Simulation summary

monoclinic thallium thiogallate | r2SCAN+rVV10 shifted to the HSE06 gap | calculated E_onset − E_g 0.69 eV | direct absorption onset at α = 10 μm⁻¹ 3.62 eV | direct optical absorption coefficient α at λ = 589 nm 0.00 per μm | ideal solar cell efficiency for a 0.5 μm thick absorber with direct absorption only 4.3 %
LiCu3Br4 in I-42m | r2SCAN meta-GGA | hole effective mass m_h* in the (001) plane 1.8 m_0 | effective hole mass along the crystallographic c axis 1.9 m_0
Mn3Al in No. 139 | r2SCAN meta-GGA | elastic constant C11 157 GPa | elastic constant C12 83.3 GPa | elastic constant C13 68.6 GPa | elastic constant C33 147 GPa | elastic constant C44 110 GPa | elastic constant C66 97.8 GPa
Li2TlInCl6 in No. 148 | r2SCAN+rVV10 | Cl 3p orbital occupancy per atom 5.5 | occupied Cl 3p band centre relative to the VBM -1.61 eV
SrS3O10 in No. 14 | r2SCAN meta-GGA | elastic constant C44 18.9 GPa | elastic constant C55 14.5 GPa | elastic constant C66 8.8 GPa | elastic constant C15 -4.9 GPa | elastic constant C25 -0.6 GPa | elastic constant C35 -1.1 GPa
SrCa2Al2Ge2 in No. 71 | r2SCAN meta-GGA | ω_p 2.58 eV | Fermi velocity v_F (rms) 5.22 ×10⁵ m/s | electrical resistivity times electron MFP 39.0 ×10⁻¹⁶ Ω m² | lowest plasma frequency ω_p 0.91 eV | largest intraband plasma frequency 3.25 eV | ρλ along the most favorable axis 23.0 ×10⁻¹⁶ Ω m²
spinel mercury thiochromite | r2SCAN meta-GGA | ratio of bulk modulus to shear modulus 2.60 | speed of sound (longitudinal) 5.04 km s⁻¹ | transverse sound velocity 2.54 km s⁻¹ | mean sound velocity v_m 2.85 km s⁻¹ | Θ_D 315 K | amorphous limit of the lattice thermal conductivity 0.78 W m-1 K-1 [experiment: Debye temperature 240 K (calorimetric, low-temperature specific heat)]
La3Ni8In in No. 160 | r2SCAN meta-GGA | absorptive part of the interband relative permittivity at 3 eV 17 | absorptive part of the interband relative permittivity at 5 eV 9.7
Ni3PdGa3Al in No. 146 | r2SCAN meta-GGA | main component V_zz of the EFG tensor at Ni 0.47 ×10²¹ V/m² | quadrupole asymmetry parameter for nickel 0.95 | magnitude of the Ni quadrupole coupling constant 1.86 MHz | highest pure quadrupole resonance frequency of nickel 1.06 MHz | main component V_zz of the EFG tensor at Pd 1.89 ×10²¹ V/m² | quadrupole asymmetry parameter for palladium 0.00
TiAl2Ge in I4/mmm | r2SCAN meta-GGA | ω_p 3.44 eV | Fermi velocity v_F (rms) 3.93 ×10⁵ m/s | electrical resistivity times electron MFP 18.0 ×10⁻¹⁶ Ω m² | lowest plasma frequency ω_p 3.29 eV | largest intraband plasma frequency 3.72 eV | ρλ along the most favorable axis 16.5 ×10⁻¹⁶ Ω m²
Au3Ga in No. 44 | r2SCAN meta-GGA | enthalpy of formation -0.06 eV per atom
Fe2CrGa in No. 216 | r2SCAN meta-GGA | ω_p 4.22 eV | Fermi velocity v_F (rms) 3.27 ×10⁵ m/s | electrical resistivity times electron MFP 11.4 ×10⁻¹⁶ Ω m² | degree of spin polarization of the current 50 %